monoclinic Ga5InP3As3 in Pm, monoclinic, -4.5% axial strain in the [100] direction by DFT-PBEsol => hole mass (harmonic mean over directions) 0.153 m_e, energy relative to the unstrained cell 16.49 meV/atom, uniaxial stress, positive in tension -5.110 GPa
rhombohedral Al2S3 in R3, rhombohedral by PBEsol+D3(BJ) => hole mass (harmonic mean over directions) 1.268 m_e
tetragonal MgSnS2 in P4mm, tetragonal by rev-vdW-DF2 => hole mass (harmonic mean over directions) 0.732 m_e
ordered In0.5Ga0.5Se0.5Te0.5, two-dimensional structure, biaxially strained in plane by -1.2% by AM05 => hole mass (harmonic mean over directions) 0.206 m_e, energy relative to the unstrained cell 2.055 meV/atom, mean in-plane stress, positive in tension -0.782 N/m
tetragonal InTlTe2 by DFT-PBEsol => hole mass (harmonic mean over directions) 0.421 m_e
trigonal Be3Cd3SSe5 in P3m1, trigonal by WC => hole mass (harmonic mean over directions) 0.420 m_e
monoclinic In2Si2O7 in C2/m, monoclinic, +2% (001) biaxial strain, out-of-plane dimension fixed by mBJ (remark: doubtful) => hole mass (harmonic mean over directions) 2.829 m_e
RbNaBeF4 in P63 by MS2 (remark: doubtful) => hole mass (harmonic mean over directions) 7.033 m_e
GeSi7 in P-43m by DFT-PBE => hole mass (harmonic mean over directions) 0.203 m_e
La2ScAlO6 in I4/m, +2% uniaxial strain along [100], other dimensions held by DFT-PBEsol => hole mass (harmonic mean over directions) 1.028 m_e, energy relative to the unstrained cell 3.932 meV/atom, uniaxial stress, positive in tension 5.588 GPa
CdCl2-type NiCl2 in R-3m, rhombohedral, (0001) in-plane biaxial strain of -1% by vdW-DF-C09 => hole mass (harmonic mean over directions) 1.178 m_e, largest spin moment on one atom 1.417 μB, energy relative to the unstrained cell 1.591 meV/atom, mean in-plane stress, positive in tension -1.298 GPa; vs measured: unstrained NiCl2 (R-3m): ordered moment 2.11 μB (for Ni)
monoclinic HgP4 in P21/c, monoclinic by DFT (r2SCAN) => hole mass (harmonic mean over directions) 0.314 m_e, shear modulus (Hill average) 21.93 GPa, Young's modulus (Hill average) 56.50 GPa, Poisson's ratio (Hill average) 0.288, longitudinal speed of sound in a polycrystal 3.855 km/s
orthorhombic ordered Ba0.5Sr0.5Hf0.5Zr0.5O3 in Pmmm, orthorhombic, +1% axial strain in the [001] direction by DFT (r2SCAN) (remark: doubtful) => hole mass (harmonic mean over directions) 1.299 m_e
monoclinic ordered In0.5Ga0.375Al0.125N in Pm, monoclinic, (001) in-plane biaxial strain of +2% by DFT-PBE => hole mass (harmonic mean over directions) 0.202 m_e, energy relative to the unstrained cell 7.849 meV/atom, mean in-plane stress, positive in tension 4.645 GPa
delafossite AgLuO2 by DFT (r2SCAN) (remark: doubtful) => hole mass (harmonic mean over directions) 0.778 m_e
rhombohedral BiNbLi2O6 in R3, rhombohedral, -1% axial strain in the [0001] direction by DFT-PBE => hole mass (harmonic mean over directions) 2.097 m_e, energy relative to the unstrained cell 0.360 meV/atom, uniaxial stress, positive in tension -0.951 GPa
cubic BiCoTi in F-43m, cubic, at the lattice parameters of ZrCoBi by DFT (r2SCAN) (remark: doubtful) => hole mass (harmonic mean over directions) 0.414 m_e, largest spin moment on one atom 0.692 μB
LuTaO4 in P-4m2 by mBJ => hole mass (harmonic mean over directions) 1.742 m_e
HfTiO4 in I-4m2, +1.5% biaxial strain in the (110) plane by DFT-PBE (remark: doubtful) => hole mass (harmonic mean over directions) 3.012 m_e
trigonal Al6PAs3Sb2 in P3m1, trigonal, external pressure of 6 GPa by DFT-PBE => hole mass (harmonic mean over directions) 0.284 m_e
rhombohedral ordered Sn1.5Ge1.5N4 in R-3m, rhombohedral by MS2 => hole mass (harmonic mean over directions) 0.678 m_e
WMoS2Se2, sheet, +0.75% biaxial strain in its plane by DFT-PBEsol => hole mass (harmonic mean over directions) 0.498 m_e, energy relative to the unstrained cell 1.660 meV/atom, mean in-plane stress, positive in tension 1.180 N/m
InGaSe2, sheet, +0.75% biaxial strain in its plane by DFT-PBEsol => hole mass (harmonic mean over directions) 3.145 m_e
Ag3SnP7 in P21/m, +1% biaxial strain in the (001) plane by DFT (r2SCAN) => hole mass (harmonic mean over directions) 0.592 m_e, energy relative to the unstrained cell 1.886 meV/atom, mean in-plane stress, positive in tension 1.529 GPa